RbAsF₆ [R-3], (11-20) slab, t_film = 3.9 Å by DFT-PBE => specific surface energy 0.1 J m⁻²
Ta₂NbGe₆ [C222], (001) slab, t_film = 6.7 Å by DFT-PBEsol => mean nearest-neighbour (NN) spacing 2.644 Å, film thickness t from the outermost nuclear positions 4.804 Å, shortest interatomic distance d_min 2.572 Å
Mo₂CrN₃ [P-6m2], point defect Nᵢ (q = 0), 24 atoms/cell by DFT-PBEsol (remark: doubtful) => density of electronic states g(E) within roughly 0.4 eV on either side of the Fermi level 0.482 states/eV per atom, spin polarization near E_F -6.26 %, net spin magnetic moment per cell 2.5 μB, maximum site-projected spin moment 1.208 μB
ZrTe₂ [P-3m1], point defect Bi_Te, -0.75% (0001) epitaxial strain, dopant fraction 1/18 by DFT (LDA) => density of electronic states g(E) within roughly 0.4 eV on either side of the Fermi level 0.397 states/eV per atom
Al2B4PN5 [C222] by DFT-PBEsol => hole conductivity effective mass (directional harmonic mean) 0.651 m_e, E_mix (ref. AlB₂N₃ and AlB₂P₃, both I-4m2) 164.4 meV per atom
HfZrTiSe₆ [R3] by PBE+D3(BJ) => volume 23 Å3/atom
zinc-blende GaP [F-43m], (110) slab, t_film = 7.7 Å by RPBE => calculated E_g^dir 1.982 eV; vs expt.: bulk GaP (F-43m): smallest direct gap 2.74 eV (approximate)
Hf3ZrSe8 [C2/m] by r2SCAN+D3(BJ) => volume 25 Å3/atom
TaMoGe₂Si₂, slab cut parallel to the (100) plane, ca. 8 Å thick, in the ordered crystal's own setting, outermost Ge sites occupied by C by DFT-PBEsol => workfunction 4.6 eV
CdI2-type SnSe₂, 2D slab, 3L by PBE+D3 => ionisation energy 6.0 eV
α-SnSe [Pnma], sheet, 3 layers by rev-vdW-DF2 => electron affinity (EA) 3.8 eV; vs expt.: SnSe (orthorhombic (GeS-type, Pnma)): electron affinity 4.03 eV ((100) face, photoemission plus optical absorption)
Y₂Mn₂AlSb [Amm2], (010) slab, t_film = 5.9 Å by DFT-PBEsol => workfunction 3.5 eV
HfPdSi [Pnma], point defect V_Pd (q = 0), pure-element reservoirs, 24-atom supercell by DFT-PBEsol (remark: doubtful: it includes the strain energy of another functional's geometry) => ΔE_f 3.1 eV
HfZrN2 [P4/mmm], (110) surface, 9.1 Å film by DFT-PBE => workfunction 2.2 eV
GeBi₂Te₄, point defect V_Bi (q = 0) (site 2 of 2) in a sheet, 28-atom simulation cell, biaxially strained in-plane by +1%, relative to the pure elements by SevenNet-0 (machine-learned potential) => ΔE_f 1.1 eV
Ru₂CoAl₃ [Cmmm], (100) slab, t_film = 4.1 Å by DFT-r2SCAN => workfunction 4.8 eV
TiRuO₄ [P-42₁m], point defect V_Ti (q = 0), pure-element reservoirs, 24-atom supercell by DFT-PBEsol => ΔE_f 9.5 eV
MnVO₄ [Pmn2₁], (100) slab, t_film = 5.7 Å by DFT-PBE => maximum site-projected spin moment 2.980 μB
CuPt-type In₀.₅Ga₀.₅As by PBE+D3 (remark: doubtful: it includes the strain energy of another functional's geometry) => formation energy -0.3 eV/atom
PbSiGe2 [Pmn21], Bi substituting for Pb, 25% Bi by DFT-PBE => unit cell dimension a 4.217 Å, b-axis length 8.606 Å, unit cell dimension c 6.015 Å, mean dopant–neighbour distance over the 4 closest atoms 2.819 Å, relative variation of the volume per atom 1.004 %
LT-TiPtGe, point defect Au_Pt, 1 of 8 replaced by DFT-PBE => ΔE_sub 2.2 eV
TiWCu [P3m1], point defect Cu_W (q = 0), 27 atoms/cell by DFT-PBE => mean outward displacement of first-shell atoms from the defect site 0.005 Å, maximum host-atom displacement Δr_max 0.143 Å
TiSi [Cmmm], (100) slab, t_film = 3.6 Å by DFT-PBE (remark: doubtful) => density of electronic states g(E) within roughly 0.2 eV on either side of the Fermi level 0.836 states/eV per atom
In₆P₂As₂BiSb [C2] by DFT-PBEsol => density 5.734 g/cm³, mean nearest-neighbour (NN) spacing 2.648 Å, unit cell dimension a 6.188 Å, b-axis length 18.62 Å, unit cell dimension c 6.190 Å, β (conventional cell) 90.01 deg